DFT results

r2SCAN gives La2 Mg1 Sb4 (space group No. 115) a magnetic moment per atom of 0.00 μB per atom. Measurements on BiTaO4 (phase not stated) find a band gap of 2.7 eV. r2SCAN+rVV10 gives bismuth tantalate (space group No. 141) a calculated band gap of 3.26 eV. r2SCAN+rVV10 predicts that Ca1 F4 Ra1 (space group No. 36) has a calculated band gap of 6.85 eV. r2SCAN+rVV10 gives the (1 0 0) facet of Ga4 Se7 Sn1 (space group No. 7) a specific surface energy of 0.42 J/m^2. r2SCAN+U, quasi-harmonic to first order gives Mn1 O12 Sb4 (space group No. 1) a r2SCAN+U mean linear CTE at room temperature of 5.8 ppm/°C, an average linear CTE (300–1000 K, r2SCAN+U) of 7.4 ppm/°C, a mode-averaged Gruneisen parameter ⟨γ⟩ at room temperature calculated with r²SCAN+U of 0.83 and a (∂p/∂T)_V (300 K, r2SCAN+U) of 2.10 MPa/K. Measurements on RbF (Fm-3m) find a refractive index of 1.396 (cubic, at 589 nm). r2SCAN0, of the electrons alone, at long wavelengths predicts that rock-salt rubidium fluoride (space group No. 225) has a linear birefringence of 0.000 and an index of refraction of 1.404. HSE06 gives Al1 Ca3 O7 Sb1 (space group No. 107) a volume per atom of 12.2 Å^3/atom. r2SCAN predicts that the (01-12) facet of Ag1 O2 Sm1 (space group No. 166) has a specific surface energy of 0.72 J/m^2. When LaCrO3 (Pnma) is measured, the optical gap is 3.4 eV (orthorhombic, optical measurement). HSE06 gives orthorhombic lanthanum chromium oxide a calculated band gap of 4.41 eV. r2SCAN gives B1 In1 Nb2 (space group No. 194) (wavelength: 633, thickness: 10) a b* color value (+ yellow, − blue) of -2, a chroma in the L*a*b* color space of 3, a solar-weighted absorptance of a planar surface of 49 %, a visible light transmission (VLT) at 10 nm film thickness of 26 %, a spectral bandwidth of optical hyperbolicity of 0.00 eV and a variation of reflectance R with polarisation at 633 nm of 8 points. When MgTiO3 (R-3) is measured, the thermal conductivity is 7.53 W/(m K) (commercial dielectric ceramic grade). r2SCAN predicts that ilmenite magnesium metatitanate has a r2SCAN-BTE κl ∥ a at room temperature of 12.29 W m⁻¹ K⁻¹, a lattice contribution to the thermal conductivity along b at room temperature (Boltzmann transport, r2SCAN meta-GGA) of 12.29 W m⁻¹ K⁻¹, a c-axis lattice thermal conductivity at room temperature from the Boltzmann transport equation with r2SCAN of 11.47 W m⁻¹ K⁻¹, a phonon mean free path at 50% cumulative lattice thermal conductivity at room temperature (BTE, r2SCAN) of 45.6 nm, an isotropic average of the lattice thermal conductivity tensor at room temperature without isotopic disorder (phonon Boltzmann equation, r2SCAN meta-GGA) of 12.15 W m⁻¹ K⁻¹ and a 4-phonon to total scattering rate ratio for heat-carrying modes (phonon BTE, r2SCAN, 300 K) of 4.5 %. r2SCAN predicts that TlFeF6 (space group R-3) has a magnetic moment per atom of 0.00 μB per atom. Boltzmann equation in r2SCAN+rVV10 predicts that As1 Cr1 Se3 (space group No. 12) has a ratio of coherence conductivity κc to total lattice thermal conductivity κL at room temperature (BTE with the r2SCAN functional) of 2.98 % and an average frequency-normalised phonon broadening at room temperature from r2SCAN including dispersion interactions of 1.2 %. GW (G₀W₀@r2SCAN) gives ordered AlSb0.5P0.5 (space group No. 122) (start: r²SCAN) a calculated band gap of 2.06 eV. In the lab, Bi2 S1 Te2 (R-3m) shows a volume of 32.48 Å³/atom (diffraction). HSE06+D3 gives Bi2 S1 Te2 (space group No. 166) a volume per atom of 29.5 Å^3/atom. r2SCAN+rVV10 predicts that Ba2 O5 Te1 (space group No. 62) has a magnetic moment per atom of 0.00 μB per atom. r2SCAN predicts that Ba6 Na1 (space group No. 2) has an enthalpy of formation of 0.00 eV/atom. derived from Berry phases for the Born charges (r2SCAN+U) gives Ca1 Mo1 O3 (space group No. 62) a max. principal BEC of Mo of 6.39 e. Boltzmann equation in r2SCAN predicts that Cd1 O3 Zn2 (space group No. 9) has a ratio of coherence conductivity κc to total lattice thermal conductivity κL at room temperature (BTE with the r2SCAN functional) of 2.11 %, a κL,max/κL,min at room temperature (r2SCAN, BTE) of 1.19, a minimum over directions of the lattice thermal conductivity κl at room temperature from r2SCAN Boltzmann transport of 9.23 W m⁻¹ K⁻¹, a mean fractional phonon linewidth ⟨Γ/ω⟩ at room temperature from r²SCAN of 1.0 % and an avg. lattice thermal conductivity (LTC) at room temperature with the r2SCAN meta-GGA of 10.18 W m⁻¹ K⁻¹. r2SCAN+U predicts that Ge1 O4 V1 (space group No. 109) has a magnetic moment per atom of 0.00 μB per atom. linear response in r2SCAN predicts that As2 Cl1 La3 (space group No. 71) has an electron-phonon interaction constant λ of 0.31. r2SCAN+rVV10 gives Al1 As1 S1 Zn1 (space group No. 160) an enthalpy of formation of -0.79 eV/atom. Boltzmann transport at a constant relaxation time (r2SCAN's bands fitted to HSE06's, with spin-orbit coupling) gives Ag1 Te2 Y1 (space group No. 113) (temperature: 600, bands: hse06, doping: 19) a S (p = 10¹⁹ cm⁻³, T = 600 K, constant τ) of 335 μV/K, a m*_cond (10¹⁹ holes/cm³, 600 K) of 0.44 m0, a complexity factor at 600 K under 10¹⁹ cm⁻³ hole doping of 1.9, a p-type power factor maximised over carrier concentration at 600 K for a 10 fs scattering time of 19.1 μW/(cm K²), a doping-optimized p-type power factor along the most favorable axis at 600 K for a 10 fs scattering time of 19.5 μW/(cm K²) and a best-to-worst-axis S²σ ratio at 600 K, at the hole concentration that maximizes the best-axis S²σ of 1.1. r2SCAN+rVV10 gives NaZn2AlS4 (space group I-42m) a magnetic moment per atom of 0.00 μB per atom.